{"compound": "Ge2N2O", "space_group": "Imm2, orthorhombic", "system": "uniaxial strain ∥ [010]: +3%", "method": "PBE", "longest Ge–neighbour distance in the first coordination sphere [Å]": 1.871, "average transverse strain [%]": -0.597}
{"compound": "Ge3S2Se", "space_group": "P-3m1, trigonal", "method": "PBE", "elastic tensor component C44 [GPa]": 59.42, "Hill-averaged Poisson ratio": 0.197, "speed of sound (longitudinal, polycrystalline) [km/s]": 5.079, "isotropic aggregate VS [km/s]": 3.122, "Debye temperature from elastic constants [K]": 368.7}
{"compound": "PdNiSi2", "space_group": "P4mm, tetragonal", "method": "PET-OMat-S (machine-learned potential)", "E_f [eV/atom]": -0.43}
{"compound": "Pb2WO5", "space_group": "C2/m", "method": "r2SCAN", "mass density [g cm⁻³]": 7.966, "avg. NN distance rNN [Å]": 1.987, "unit-cell parameter a [Å]": 14.28, "b [Å]": 5.841, "unit cell dimension c [Å]": 7.385, "lattice angle β of the conventional cell [°]": 113.4, "measured": "a = 14.213, b = 5.801, c = 7.348 Å (single crystal, 297 K, single-crystal X-ray diffraction, on the paper's own axes)"}
{"compound": "Er2Cr2Mn2Ge5", "space_group": "C2/c", "method": "PBE", "unit-cell parameter a [Å]": 9.401, "b [Å]": 16.85, "unit cell dimension c [Å]": 5.416, "lattice angle β of the conventional cell [°]": 121.4}
{"compound": "PtCu", "space_group": "C2, monoclinic", "method": "LDA", "remark": "doubtful: it includes the strain energy of another functional's geometry", "E_f [eV/atom]": -0.08}
{"compound": "D022 TaNi3", "space_group": "I4/mmm", "method": "WC", "near-Fermi-level density of states (DOS, window half-width ≈ 0.2 eV) [states/eV per atom]": 0.371, "mean magnitude of the group velocity on the Fermi surface [10⁵ m/s]": 4.418}
{"compound": "Al2PAs", "space_group": "R-3m", "method": "revPBE+D3(BJ)", "calculated energy band gap [eV]": 0.00}
{"compound": "AuAlPt2F12", "space_group": "P-1, triclinic", "method": "PBEsol", "E_f [eV/atom]": -1.71}
{"compound": "KMgLuH6", "space_group": "P3m1, trigonal", "method": "PBEsol", "calculated Eg^dir [eV]": 2.131}
{"compound": "IrFe3", "space_group": "Cmmm", "system": "at 4 GPa", "method": "PBEsol", "near-Fermi-level density of states (DOS, window half-width ≈ 0.2 eV) [states/eV per atom]": 1.073, "mean magnitude of the group velocity on the Fermi surface [10⁵ m/s]": 3.074, "near-EF spin polarization [%]": -8.29, "max. atomic spin moment ms [Bohr magnetons]": 2.538}
{"compound": "ordered Cd0.25Zn0.75S", "space_group": "P3m1, trigonal", "system": "(10-10)-plane biaxial strain: +1.5%, cell clamped out of plane", "method": "PBE", "strain energy per atom [meV per atom]": 4.429, "mean in-plane stress σ∥ (positive = tensile) [GPa]": 2.125}
{"compound": "Rh2O3(II)-type In2O3", "method": "PBEsol", "conduction-band effective mass [m_e]": 0.14, "measured": "In2O3 (Ia-3): electron mass 0.3 m_e (density-of-states)"}
{"compound": "Pd3NiGe2Si2", "space_group": "Pm, monoclinic", "system": "under biaxial strain of +2% in the (001) plane", "method": "PBEsol", "unit-cell parameter a [Å]": 5.664, "b [Å]": 3.534, "unit cell dimension c [Å]": 5.922, "mass density [g cm⁻³]": 8.117, "avg. NN distance rNN [Å]": 2.407, "minimum first-shell distance around Pd [Å]": 2.360}
{"compound": "CrB-type CuZr", "method": "LDA", "remark": "doubtful", "mean magnitude of the group velocity on the Fermi surface [10⁵ m/s]": 2.419}
{"compound": "NaCl", "method": "PBEsol", "conduction-band effective mass [m_e]": 0.39}